ScHfRuPt (F-43m, cubic)
functional: PBEsol
electronic density of states near the Fermi level (within about 0.2 eV): 0.716 states/eV per atom
average Fermi velocity: 4.694 10⁵ m/s
direction-averaged Drude plasma frequency: 5.410 eV
direction-averaged ρλ: 9.533 10⁻¹⁶ Ω m²

ZrPdSi (Pnma, orthorhombic)
functional: HSE06
computed Eg: 0.00 eV

Cs3AuI2 (I4/mmm, tetragonal)
functional: rev-vdW-DF2
computed minimum vertical band gap: 2.850 eV

ordered Cd0.25Hg0.25Zn0.5Te (Cm, monoclinic), uniaxially strained by +1% along [100]
functional: DD-RSH-CAM
computed minimum vertical band gap: 1.409 eV

Ba3Sc2Cu2O5S2 (I4/mmm), -1.5% uniaxial strain along [001]
functional: evGW@r2SCAN
computed Eg: 3.18 eV
experiment: unstrained Ba3Sc2Cu2O5S2 (I4/mmm): band gap 3.24 eV (powder, diffuse reflectance)

AuCuGa2O4 (P-6m2, hexagonal)
functional: PBEsol
E_f: -1.30 eV/atom

Cs2TeO4 (I-42m, tetragonal), at the lattice parameters of Rb2TeO4
functional: r2SCAN
remark: without LO-TO splitting
highest Γ-point phonon frequency: 815 cm^-1

MgHf2C (P63/mmc, hexagonal)
functional: WC
computed Eg: 0.00 eV

AuAg2 (C2/m, monoclinic)
functional: r2SCAN+D3(BJ)-ATM
average volume per atom: 17.2 A^3/atom

BaCa3Ge8 (R32), -1.5% uniaxial strain along [0001]
functional: HSE06
computed Eg: 0.00 eV

Sr2Sn (Fm-3m, cubic)
functional: LDA
E_f: -0.64 eV/atom

YTlTeS (C2/m, monoclinic)
functional: r2SCAN
remark: doubtful: it includes the strain energy of another functional's geometry
E_f: -1.49 eV/atom

NbMoSe3Te (P3m1, trigonal)
functional: LDA
magnetic moment per atom: 0.00 μ_B/atom

MnSi2 (P6222)
functional: PBEsol
polycrystalline transverse sound velocity: 4.471 km s⁻¹
ΘD (elastic): 657.6 K

Mo3AlGa2Sb3 (Fmm2), -0.8% biaxial strain in the (100) plane
functional: PBEsol+DMFT
maximum PM-phase persistent d-shell moment: 0.058 μB
maximum equal-time d-shell moment: 1.721 μB
QP mass enhancement: 1.084

hexagonal La2O3 (P-3m1), +2.4% shear strain between [0001] and [11-20]
functional: HSE06
computed Eg: 5.25 eV
experiment: unstrained La2O3 (P-3m1): band gap 6.0 eV (indirect, approximate)